We ran r²SCAN on rocksalt scandium monoselenide and found that its cell volume per atom is 20.3 Å³/atom. As measured, it has a volume of 20.09 Å³/atom (diffraction). We ran SG4 on BiCuIn2Sn (No. 156) and found that its cell volume per atom is 24.9 Å³/atom. When CdHg3STe3 (No. 38) is calculated with HISS, the cell volume per atom is 32.1 Å³/atom. We ran HSE on kotulskite (PdTe) (P63/mmc) (-2.25% uniaxial strain along [0001]) and found that its cell volume per atom is 21.1 Å³/atom. When unstrained PdTe (P63/mmc) is measured, the volume is 21.17 Å³/atom (diffraction). We ran r²SCAN+SOC on CGaTa2 MAX phase and found that its cell volume per atom is 14.1 Å³/atom. When AlAu (No. 221) is calculated with HSE, the cell volume per atom is 16.2 Å³/atom. When GaPt2V (No. 225) is calculated with DFT-LDA, the cell volume per atom is 14.3 Å³/atom. We ran SevenNet-0 (machine-learned potential) on AuCuNa2Se2 (No. 12) and found that its cell volume per atom is 26.1 Å³/atom.